WP2 in C2/m, +1.8% shear strain between [100] and [010] by DFT-LDA → calculated band gap 0.0 eV; vs experimental value: unstrained WP2 (Cmc21): band gap = 0 eV (a metal, no gap)
WRu2Ir in P4/mmm by MS2 → energy of formation -0.2 eV/atom
Mg6GeO8 in Fm-3m, -4.5% biaxial strain in the (001) plane by GGA-PBEsol (remark: without LO-TO splitting) → top optical phonon 652 cm-1
trigonal SrMoF6 in P312, under biaxial strain of +1.6% in the (11-20) plane by AM05 → largest spin moment on one atom 1.635 μB, energy relative to the unstrained cell 0.768 meV/atom, mean in-plane stress, positive in tension 0.513 GPa
KAgO in P4/nmm by GGA-PBEsol → calculated band gap 0.0 eV
orthorhombic Zr2VB4 in Immm, under biaxial strain of +1.2% in the (001) plane by GGA-PBEsol → lowest optical phonon at the zone centre (negative if imaginary) 178.0 cm⁻¹
monoclinic RbKAuP in P21/m by GGA-PBEsol → elastic Debye temperature 153.6 K
monoclinic MgPb5SSe5 in P2/m, under biaxial strain of +1.5% in the (001) plane by HSE → lattice constant a 7.523 Å, lattice constant b 4.324 Å, lattice constant c 10.29 Å, density 7.378 g/cm³, mean distance to the nearest neighbour 2.930 Å, shortest distance from S to its first shell of neighbours 2.942 Å
tetragonal Cu2CaGeSe4 in I-42m by HSE → volume 24 Å³/atom
β-gallia, under biaxial strain of -1.5% in the (010) plane by GGA-PBEsol (remark: without LO-TO splitting) → top optical phonon 756 cm-1; vs experimental value: unstrained Ga2O3 (monoclinic beta, C2/m): highest zone-centre phonon = 766.9 cm⁻¹ (single crystal, 293 K, polarized micro-Raman)
trigonal CoNi2Al3 in P-3m1 by r²SCAN → resistivity times mean free path, ρλ (along c) 7.908 10⁻¹⁶ Ω m²
trigonal LaZrCo2Pb2 in P-3m1 by HSEsol → density of states within about 0.2 eV of the Fermi level 0.504 states/eV per atom
orthorhombic Mg2Zn2SSe3 in Pmm2 by GGA-PBEsol → mean electronic relative permittivity 5.742, long-wavelength refractive index (mean over directions) 2.396
ScAuS2 in R3m by GGA-PBEsol → lowest optical phonon at the zone centre (negative if imaginary) -63.54 cm⁻¹
Sr2Au3Ge in R-3m by r²SCAN → density of states within about 0.2 eV of the Fermi level 0.378 states/eV per atom, shear modulus (Hill average) 24.40 GPa, Young's modulus (Hill average) 65.68 GPa, elastic constant C11 106.2 GPa, elastic constant C12 52.03 GPa, elastic constant C13 55.41 GPa
orthorhombic Co4Pd in Immm by GAM → net moment 1.6 μB/atom